Simulation summary

When a two-dimensional structure of BiSbSeTe₂ (R3m, no. 160) (1 ML) is calculated with LDA (remark: doubtful), the valence band maximum below the vacuum level is 5.28 eV. We ran PBE on a (110) slab of half-Heusler CoZrSb (film 4.3 angstroms in thickness) and found that its conduction band minimum below the vacuum level is 3.68 eV. We ran PBE on the (100) surface of ZrNiSi2 (Pmn21) (3.9 Å film) and found that its surface formation energy is 1.46 J/m2. When the point defect v_Se⁰ (next to 1 Ga) in a sheet of GaIn₂Se₄ (28-atom supercell) is calculated with PW91, the density of states N(E) averaged over approximately E_F ± 0.4 eV is 0.197 states/eV per atom. When the (11-20) surface of TiCrC2 (R-3m) (5.9 Å film) is calculated with PBEsol (remark: doubtful), the density of states N(E) averaged over approximately E_F ± 0.2 eV is 0.591 states/eV per atom. When the (100) surface of Ga3AsSb2 (I-4m2) (6.3 Å film) is calculated with PBEsol+D3(BJ) (remark: doubtful: it includes the strain energy of another functional's geometry), the surface formation energy is 0.88 J/m2. When Al₂NP (P3m1, no. 156) is calculated with PET-OMAD-S (machine-learned potential) (remark: without LO-TO splitting), the highest optical phonon frequency at Γ is 656 1/cm. We ran PBEsol on the point defect Ti_V (6-fold site) in V₃B₂ (P4/mbm, no. 127) (1 of 18 replaced) and found that its ΔE_sub is 0.28 eV. When the (11-20) surface of CaTlScN2 (R3m) (3.4 Å film) is calculated with rev-vdW-DF2 (remark: doubtful: it includes the strain energy of another functional's geometry), the surface formation energy is 1.28 J/m2. When the point defect v_O⁰ in ordered Mg₀.₅Zn₀.₅O (P4̄m2, no. 115) (32-atom supercell) is calculated with PBEsol, the mean radial displacement of the defect's first coordination shell (positive outward) is -0.101 Å and the displacement d_max of the most displaced host atom is 0.245 Å. When In2AsP (P3m1) is calculated with SevenNet-0 (machine-learned potential), the elastic stiffness c44 is 20.92 GPa, the Voigt-Reuss-Hill Poisson ratio ν_VRH is 0.303, the isotropic aggregate V_P is 4.051 km s⁻¹, the polycrystalline shear wave velocity is 2.154 km s⁻¹ and the θ_D from the mean sound velocity is 236.6 K. We ran PBEsol on ordered In₀.₄Al₀.₆As₀.₈Sb₀.₂ (R3m, no. 160) (remark: doubtful: the gap is so narrow that the bands may be inverted) and found that its electron effective mass is 0.04 m_0. As measured, ZnO (P63mc) has a band gap of 3.37 eV (powder, 10 K, photoluminescence). When rock-salt ZnO (Fm3̄m, no. 225) is calculated with r²SCAN, the computed lowest direct bandgap is 2.998 eV. When a (001) slab of tetragonal MgF₂ (film 7.5 angstroms in thickness) is calculated with PET-MAD-S 1.6 (machine-learned potential), the surface formation energy is 1.21 J/m2. In the lab, Bi2Se2Te (R-3m) shows a = 4.183, c = 29.12 Å (skippenite) and a density of 7.94 g/cm³ (skippenite, calculated from X-ray cell). When skippenite (Bi₂Se₂Te) (R3̄m, no. 166) is calculated with PBE+D3(BJ), the cell parameter a is 4.234 Å, the c is 28.92 Å, the crystal density is 7.807 g cm⁻³, the mean nearest-neighbour (NN) spacing is 2.949 Å and the average interlayer spacing is 9.639 Å. We ran HSE06@PBE on a two-dimensional structure of ordered Ba₀.₇₅Ca₀.₂₅BiS₂F and found that its computed E_g is 1.01 eV. We ran PBEsol on the (010) surface of SrCaNi4As4 (C2/m) (6.1 Å film) and found that its mean nearest-neighbour (NN) spacing is 2.436 Å, its film thickness (nucleus to nucleus) is 4.379 Å and its minimum interatomic distance is 2.246 Å. When CuSe₂ (Pnnm, no. 58) is calculated with PBEsol, the density of states N(E) averaged over approximately E_F ± 0.4 eV is 0.453 states/eV per atom. We ran PBE on a (112̄0) slab of AlGa₂PAs₂ (P3m1, no. 156) (film 8.0 angstroms in thickness) and found that its valence band maximum below the vacuum level is 5.21 eV. When a (112̄0) slab of ordered Al₀.₇₅In₀.₂₅As₀.₂₅Sb₀.₇₅ (R3m, no. 160) (film 4.3 angstroms in thickness) is calculated with PBEsol+D3(BJ), the conduction band minimum below the vacuum level is 3.46 eV. When a (100) slab of orthorhombic Cu₂GeSe₃ (film 8.1 angstroms in thickness) is calculated with PBE (remark: doubtful), the density of states N(E) averaged over approximately E_F ± 0.2 eV is 0.152 states/eV per atom. When a (001) slab of η-Sn₄Au (Ccce, no. 68) (film 13.1 angstroms in thickness) is calculated with PBE, the mean nearest-neighbour (NN) spacing is 2.838 Å, the film thickness (nucleus to nucleus) is 12.14 Å and the minimum interatomic distance is 2.754 Å. When Cd substituting for Li in Li2AgP (P63/mmc) (6.25% Cd) is calculated with r²SCAN, the density of states N(E) averaged over approximately E_F ± 0.4 eV is 0.082 states/eV per atom. We ran PBE on a (001) slab of Sn₂ZnO₅ (Cmcm, no. 63) (film 10.3 angstroms in thickness) and found that its conduction band minimum below the vacuum level is 5.82 eV. When a neutral W vacancy in W2MoSi6 (Fmmm) (27-atom cell) is calculated with PBEsol, the mean radial displacement of the defect's first coordination shell (positive outward) is -0.029 Å and the displacement d_max of the most displaced host atom is 0.045 Å. Measurements on bulk Si (Cmcm) find a smallest direct gap of 1.39 eV (powder, optical absorption edge). When a (001) slab of open-framework Si (Si24) (slab thickness 12.8 Å, H-passivated) is calculated with PBE, the computed lowest direct bandgap is 0.626 eV. When the (11-20) surface of AlHfN2F (P-6m2) (10.0 Å film) is calculated with optB88-vdW, the conduction band minimum below the vacuum level is 4.11 eV. When the point defect Ge_Te⁰ (next to 6 Ge) in Sc₂Ge₂Te₅ (P3̄m1, no. 164) (36-atom supercell) is calculated with rev-vdW-DF2, the mean radial displacement of the defect's first coordination shell (positive outward) is -0.263 Å and the displacement d_max of the most displaced host atom is 0.264 Å. We ran BLYP on the point defect Co_Mn (site 1 of 2) in low-temperature Al₁₁Mn₄ (1 of 8 replaced) and found that its computed HOMO-LUMO gap is 0.096 eV. When Rb2SnI6 (Fm-3m) is calculated with LDA, the largest normal-mode wavenumber at the simulation cell's Brillouin-zone center is 173.9 1/cm. We ran PBEsol+D3 on the point defect v_In⁰ in ordered In₀.₅Ga₀.₅P (P3m1, no. 156) (36-atom supercell) (remark: doubtful) and found that its total magnetic moment per cell is 0.250 Bohr magnetons and its max. atomic spin moment m_s is 0.114 Bohr magnetons. We ran PBEsol on the point defect As_Si in ordered Si₀.₅Ge₀.₅ (Iba2, no. 45) (As doping level: 25%) and found that its cell parameter a is 6.825 Å, its b lattice parameter is 6.837 Å, its c is 6.854 Å, its average nearest-neighbor distance at the 4-coordinate dopant site is 2.487 Å and its ΔV_atom/V_atom is 3.045 %.